Simulation summary

At the MACE-MPA-0 (machine-learned potential) level, trigonal Cd2 I1 P1 in P3m1, trigonal (uniaxially strained by +3% along [11-20]) shows a volume of 33 Å³ per atom.
According to r²SCAN, trigonal Ge1 O4 Si1 in P321, trigonal (P = 6 GPa) has a length of lattice vector a of 4.836 Å, a unit-cell edge length c of 8.827 Å, a volumetric mass density of 3.059 g/cm3, a nearest-neighbor distance averaged over all atoms of 1.646 Å, a shortest Ge nearest-neighbour distance of 1.698 Å and a longest Ge bond length in the first coordination shell of 1.731 Å.
At the HSE06@PBE level, tetragonal Cd1 Ga2 Ge1 N4 in I-4, tetragonal (under biaxial strain of +1.5% in the (001) plane) shows a theoretical VBM–CBM gap of 2.0 eV.
At the PBE level, rhombohedral Ir1 Ni1 Si4 in R-3m, rhombohedral (constrained to the CoNiSi4 lattice) shows a DOS within ~0.4 eV of EF of 0.209 states/eV per atom.
In experiments on CoSi2 (Fm-3m), the volume is 12.87 Å³/atom (diffraction). At the PET-MAD-S 1.6 (machine-learned potential) level, CaF2-type CoSi2 shows a volume of 12 Å³ per atom.
At the PBE level, tetragonal La2 O6 Sc1 Ti1 in P4/mmm, tetragonal shows a DOS within ~0.2 eV of EF of 0.445 states/eV per atom.
At the PBEsol level, Cu2ClBr in Amm2 (remark: doubtful) shows a DOS within ~0.2 eV of EF of 0.021 states/eV per atom.
At the r²SCAN level, cubic Sn1 Ti3 in Fm-3m, cubic shows a ΔHf of -0.3 eV atom⁻¹.
According to PBEsol, LiIr2Sn in Fm-3m has a ΔHf of -0.3 eV atom⁻¹.
At the HSE06@PBE level, monoclinic Al1 Ga6 In1 N8 in Cm, monoclinic (under uniaxial strain of +3% in the [100] direction, other dimensions fixed) shows a theoretical direct band gap of 2.430 eV.
According to LDA, hexagonal Al1 Ti3 in P63/mmc, hexagonal ([0001], [1-100] shear strain component = +1.2%) has a strain-induced change in total energy of 0.385 meV/atom and a shearing stress of 0.729 GPa.
According to TPSS, rocksalt ZrN in Fm-3m, cubic (remark: doubtful) has a mean Fermi speed of 10.20 10⁵ m/s.
In experiments on C1 Li1 (Immm), the volume is 11.99 Å³/atom (diffraction). According to MACE-MPA-0 (machine-learned potential), orthorhombic C1 Li1 in Immm, orthorhombic has a volume of 12 Å³ per atom.
At the PBE+U level, triclinic Cr1 Fe3 Na4 O8 in P-1, triclinic shows a largest single-site spin moment (m_max) of 4.280 Bohr magnetons.
At the PBEsol level, rocksalt YSe in Fm-3m, cubic (under biaxial strain of -3% in the (001) plane) shows a DOS within ~0.2 eV of EF of 0.452 states/eV per atom, a mean Fermi speed of 8.878 10⁵ m/s, a strain-induced change in total energy of 35.16 meV/atom and an avg. in-plane stress (+ = tension) of -8.707 GPa.
According to LAK, TaSi5C3Ge3 in Cm has a DOS within ~0.4 eV of EF of 0.271 states/eV per atom.